Calculated properties

Crystal; Symmetry; System; Method; Cell volume per atom [Å^3/atom]; measured
IrNi3Cu2Al4; P3m1, trigonal; -; PET-OMat-S (machine-learned potential); 13.9; -
TaNbN2; P-6m2, hexagonal; biaxial ε∥ = +1%, (0001) plane; PBE; 10.9; -
HfSnO4; Cmmm; -2.4% uniaxial strain along [001]; PBEsol; 12.2; -
AuCu2I3; P3m1, trigonal; under uniaxial strain of -2.4% in the [11-20] direction; PBE+D4; 28.9; -
Pb3PSb; P3m1; at 2 GPa; MACE-MPA-0 (machine-learned potential); 29.7; -
B2 VRu; Pm-3m; +1% biaxial strain in the (001) plane; LDA; 12.9; unstrained VRu (Pm-3m): volume 13.50 Å³/atom (diffraction)
Sr2HfSnO6; Fm-3m, cubic; 4 GPa; PBE; 13.7; -
HfGeSiN4; Cm, monoclinic; biaxial ε∥ = -2.4%, (001) plane; PBE; 11.0; -
Co3NiSi8; R-3m, rhombohedral; -; PET-OMat-S (machine-learned potential); 12.9; -
KLaZr2O6; I-42m, tetragonal; biaxial ε∥ = +1.2%, (001) plane; r²SCAN; 14.1; -
In7AlP2As6; Pm, monoclinic; 6 GPa; LDA; 24.2; -
TiMoS2Se2; P3m1, trigonal; -; PBE+D3(BJ); 19.0; -